Compound, Space group, Functional, Result, lab value
triclinic AgPdF₆, P1̄, DFT-r2SCAN, mean atomic volume 13.3 A^3/atom, volume 13.19 Å³/atom (diffraction)
NiNb3F18, R32, r2SCAN+rVV10, formation energy from the elements -3.07 eV atom⁻¹, -
orthorhombic Ni₄B₃, C222₁, DFT-r2SCAN, formation energy from the elements -0.28 eV atom⁻¹, "Ni4B3 (orthorhombic, Pnma): formation enthalpy -179.1 kJ/mol, or -0.2652 eV/atom (298 K)"
LuPaO4, I41/amd, DFT-HSE06, net magnetic moment μ 0.00 μB per atom, -
trigonal Al₁₄Si₃N₁₈, P3m1, DFT-r2SCAN, modulus of rigidity 127 GPa; E 315 GPa, -
BaHfTeSe2, Pnma, r2SCAN+rVV10, mean atomic volume 28.9 A^3/atom, -
monoclinic NiPt₆Zn₂, C2/m, DFT-r2SCAN, mean atomic volume 14.4 A^3/atom, -
K2Zn21Se22, P-4m2, r2SCAN+rVV10, net magnetic moment μ 0.00 μB per atom, -
Cs2GaTaSe4S, P21, r2SCAN+rVV10, mean atomic volume 31.2 A^3/atom, -
fcc indium, -, r2SCAN+rVV10, calculated band gap 0.00 eV, "In (I4/mmm): band gap 0 eV (a metal, no gap)"
rhombohedral LaInSbN, R3m, DFT-r2SCAN, modulus of rigidity 35 GPa; E 90 GPa, -
In2SbP, I-42d, "the study of doping limits (r2SCAN+rVV10, against HSE06's band edges)", p-type doping limit relative to the valence band maximum -0.62 eV; n-type Fermi-level pinning position below the conduction band edge -0.78 eV, -